Task: estimate the GW (G0W0 from r2SCAN) result for Cu<sub>2</sub>GaAlTe<sub>4</sub> (space group I-4, tetragonal).
Answer: theoretical least direct gap 1.78 eV, theoretical band gap with spin-orbit coupling 1.55 eV and theoretical least direct gap with spin-orbit coupling 1.62 eV
In experiments on Cu2GaAlTe4 (alloy, I-42d), the band gap is 1.42 eV (nanostructure) and the band gap is 1.45 eV (nanostructure).

Task: estimate the DFT (r2SCAN) result for CaIr<sub>3</sub>Ga<sub>2</sub> (space group P6/mmm, hexagonal).
Answer: quadrupole coupling size (Ir) 322 MHz and highest NQR line (Ir) 164 MHz

Q: What does r2SCAN with HSE06 band edges give for a Sb dopant on a Ge site (Sb<sub>Ge</sub>) in ordered Ge<sub>0.25</sub>Si<sub>0.75</sub>O<sub>2</sub> (space group P3<sub>2</sub>21, trigonal) (under the most favorable growth conditions for the defect)?
A: The formation energy with Fermi level at valence band top (charge +1) is -1.56 eV, the formation energy with Fermi level at valence band top (charge 0) is 2.12 eV and the formation energy with Fermi level at valence band top (charge -1) is 6.55 eV.

Task: estimate the r2SCAN+rVV10 result for GeSbP (space group Pm).
Answer: rms displacement at 298 K (Ge, a) 0.091 Å, rms displacement at 298 K (Ge, b) 0.089 Å, rms displacement at 298 K (Ge, c) 0.109 Å, rms displacement at 298 K (Sb, a) 0.136 Å, rms displacement at 298 K (Sb, b) 0.125 Å and rms displacement at 298 K (Sb, c) 0.114 Å